{"formula": "Cu2CdSnTe2Se2", "sg": "C2", "xc": "r2SCAN", "optical dielectric constant calculated with r2SCAN": 14.68}
{"formula": "MnRaS2", "sg": "Cmcm", "xc": "r2SCAN", "attenuation length at a wavelength of 30.4 nm from time-dependent DFT [nm]": 86.8, "attenuation length at a wavelength of 58.4 nm from time-dependent DFT [nm]": 10.2, "TDDFT reflectance at 30.4 nm [%]": 0.23, "TDDFT reflectance at 58.4 nm [%]": 12.6}
{"formula": "NbVGeC", "sg": "P-3m1", "xc": "r2SCAN", "cell volume per atom [A^3/atom]": 13}
{"formula": "SiTe4Zr", "sg": "Cmc2_1", "xc": "vdW-DF3-opt2", "crystal density [g/cm^3]": 6.09, "decomposition energy (negative if stable) [meV atom⁻¹]": -3}
{"formula": "Na2CoGeO4", "sg": "Pc", "xc": "r²SCAN+U", "crystal density [g/cm^3]": 3.75, "decomposition energy (negative if stable) [meV atom⁻¹]": -14}
{"formula": "CaAsP2", "sg": "P-1", "xc": "Boltzmann equation in r²SCAN", "off-diagonal share of the lattice thermal conductivity at room temperature from r2SCAN Boltzmann transport [%]": 2.37, "ratio of largest to smallest principal lattice thermal conductivity at room temperature from the phonon Boltzmann equation at the r²SCAN level": 1.81, "smallest eigenvalue of the κL tensor at room temperature (r2SCAN-BTE) [W/m-K]": 2.81, "mean phonon Γ/ω at room temperature (r2SCAN BTE) [%]": 1.35, "r²SCAN-calculated mean κph at room temperature [W/m-K]": 4.1}
{"formula": "As4GeO12", "sg": "Pbcn", "xc": "r2SCAN", "ΔHf [eV/atom]": -1.2}
{"formula": "HfMgN2", "sg": "I4_1/amd", "xc": "r²SCAN+rVV10", "shear modulus G [GPa]": 161, "modulus of elasticity in tension [GPa]": 385}
{"formula": "CaCdF4", "sg": "I4_1/amd", "xc": "HSE06", "calculated VBM–CBM gap [eV]": 6.6}
{"formula": "PbTe2", "sg": "I4/mcm", "xc": "r²SCAN, harmonic", "lowest optical phonon frequency ω_opt(Γ) in r2SCAN (< 0 if imaginary) [cm-1]": -14, "ω_max(Γ) (r2SCAN, no LO-TO splitting) [cm-1]": 180, "lowest r2SCAN phonon frequency at zone-boundary points q = G/2 (negative if imaginary) [cm-1]": -26, "max. imag. phonon freq. (r2SCAN, listed as negative, 0 if none) [cm-1]": -26, "maximum phonon wavenumber at the r2SCAN level [cm-1]": 180}
{"formula": "RaZr2O5", "sg": "C2/m", "case": "(110) surface", "xc": "r2SCAN", "specific surface energy [J m⁻²]": 1.1}
{"formula": "Be2NbZr", "sg": "Amm2", "xc": "r2SCAN", "shear modulus G [GPa]": 57, "modulus of elasticity in tension [GPa]": 148}
{"formula": "Mg2IrSn", "sg": "F-43m", "xc": "r²SCAN, for the best-conducting or the mean polarisation", "remark": "above a zero of ε1 at 1.55 eV that is too damped to count", "lowest plasmon energy for the electric field along the most conductive direction or averaged over directions [eV]": 16.38}
{"formula": "Mg2Ni3Si Laves phase", "xc": "r²SCAN, from the Fermi surface", "mean free-carrier plasma frequency ωpl [eV]": 3.73}
{"formula": "CaSb2Te4", "sg": "R-3m", "xc": "r²SCAN+rVV10", "crystal density [g/cm^3]": 5.72, "decomposition energy (negative if stable) [meV atom⁻¹]": 39, "atomization energy per atom [eV/atom]": 3.15}
{"formula": "rutile GeO2", "sg": "P42/mnm", "measured": "band gap = 4.6 eV (rutile, single crystal, spectroscopic ellipsometry)", "xc": "HSE06", "calculated VBM–CBM gap [eV]": 3.7}
{"formula": "LaGaTeO6", "sg": "P312", "case": "temperature: 300", "xc": "r2SCAN", "lattice thermal conductivity along the most conductive direction at room temperature (BTE, r2SCAN) [W/m-K]": 7.89, "direction-averaged phonon thermal conductivity of the isotopically pure crystal at room temperature from the Boltzmann transport equation with r2SCAN [W/m-K]": 7.60, "4-phonon to total scattering rate ratio for heat-carrying modes (phonon BTE, r2SCAN, 300 K) [%]": 3.7, "mean free path above which phonons carry half of the heat at room temperature (Boltzmann transport, r²SCAN) [nm]": 34.6, "phononic thermal conductivity κph parallel to the crystallographic a axis at room temperature from the BTE at the r2SCAN level [W/m-K]": 7.89, "κ_lat,b (300 K, BTE, r2SCAN) [W/m-K]": 7.89}
{"formula": "B9MgN", "sg": "R-3m", "xc": "HSE06, without spin-orbit coupling", "calculated photodiode band gap [eV]": 2.39}
{"formula": "GdTe3", "sg": "Cmcm", "xc": "Boltzmann equation in r²SCAN+rVV10", "remark": "without scattering by electrons or spins; metallic, and in good metals electrons carry most of the heat; the lattice part leaves out scattering by electrons, so may be too high", "κe at room temperature (Wiedemann–Franz, PBEsol) [W/m-K]": 56.00, "ratio of largest to smallest principal lattice thermal conductivity at room temperature from the phonon Boltzmann equation at the r²SCAN level": 8.42, "smallest eigenvalue of the κL tensor at room temperature (r2SCAN-BTE) [W/m-K]": 0.60, "average lattice thermal conductivity at room temperature (r2SCAN+rVV10) [W/m-K]": 3.56}
{"formula": "Tl3VSe4", "sg": "I-43m", "xc": "HSE06", "calculated smallest direct gap [eV]": 2.30}
{"formula": "CdMgO4Zn2", "sg": "Pmn2_1", "xc": "r2SCAN", "cell volume per atom [A^3/atom]": 13}
{"formula": "As3In5SnTe", "sg": "P1", "xc": "r²SCAN+rVV10", "shear modulus G [GPa]": 23, "modulus of elasticity in tension [GPa]": 60}
{"formula": "K2S2Zn", "sg": "Ibam", "xc": "r2SCAN", "phononic thermal conductivity κph parallel to the crystallographic a axis at room temperature from the BTE at the r2SCAN level [W/m-K]": 1.59, "κ_lat,b (300 K, BTE, r2SCAN) [W/m-K]": 1.21, "κph ∥ c (300 K, BTE, r2SCAN) [W/m-K]": 2.32, "mean free path above which phonons carry half of the heat at room temperature (Boltzmann transport, r²SCAN) [nm]": 15.2, "direction-averaged phonon thermal conductivity of the isotopically pure crystal at room temperature from the Boltzmann transport equation with r2SCAN [W/m-K]": 1.71, "4-phonon to total scattering rate ratio for heat-carrying modes (phonon BTE, r2SCAN, 300 K) [%]": 11.2}
{"formula": "Ba4O10Ti3", "sg": "I4/mmm", "xc": "G₀W₀@r²SCAN (with r²SCAN's spin-orbit coupling added)", "calculated direct bandgap Eg,dir (G0W0 with SOC) [eV]": 3.57, "calculated minimum direct gap minus fundamental gap from G0W0 with spin-orbit coupling [eV]": 0.14}